First-principles data

Task: estimate the PBE result for LaAgSb₂ in P4/nmm.
Answer: calculated electronic band gap 0.00 eV
Experiment gives it a band gap of 0 eV (a metal, no gap).

Task: estimate the r²SCAN result for TaHf₂C₃ in P3̄m1.
Answer: atomic volume 12.0 A^3/atom